First-principles data

## SrCoPO2 (#123)
PET-OMat-S (machine-learned potential) results
volume: 15 Å³ per atom

## Mn2Sb2Te5 (#164), antiferromagnetic order between adjacent (10-11) planes
rev-vdW-DF2 results
volume: 29 Å³ per atom

## AlTaO4 (P-4m2)
PBE results
volume: 10 Å³ per atom
measured: AlTaO4 (C2/m): volume = 11.73 Å³/atom (diffraction)

## CdZnS2 (P-4m2)
PBE results
volume: 23 Å³ per atom

## ZnHfF6 (Fm-3m)
SevenNet-l3i5 (machine-learned potential) results
volume: 17 Å³ per atom

## TaAlN (#129)
PBE results
volume: 13 Å³ per atom

## Sr3AsSb (Pm-3m), at 1.5 GPa
PBEsol+D3(BJ) results
volume: 35 Å³ per atom

## C15 ScAl2 (Fd-3m)
PET-MAD-S 1.6 (machine-learned potential) results
volume: 18 Å³ per atom

## Ta2CP (#194)
LAK results
volume: 14 Å³ per atom

## Zn2SnGeO6 (#146)
MACE-MPA-0 (machine-learned potential) results
volume: 11 Å³ per atom

## ReSSe (P63mc)
PBE+D3(BJ) results
volume: 18 Å³ per atom

## cubic aluminium nitride (#216), biaxial ε_∥ = +0.8%, (001) plane
PBE results
volume: 11 Å³ per atom
measured: unstrained AlN (P63mc): volume = 10.43 Å³/atom (diffraction)

## Ca2ZnO3 (#71), biaxial ε_∥ = +3.6%, (001) plane
PBE results
volume: 13 Å³ per atom

## rock-salt strontium monoselenide
PBEsol+D3(BJ) results
volume: 29 Å³ per atom
measured: volume = 30.23 Å³/atom (diffraction)

## MoRu3 (#194), biaxial ε_∥ = -1.5%, (0001) plane
PBE results
volume: 14 Å³ per atom

## In2Ga2AlSb5 (#44), biaxial ε_∥ = +3%, (001) plane
PBE results
volume: 33 Å³ per atom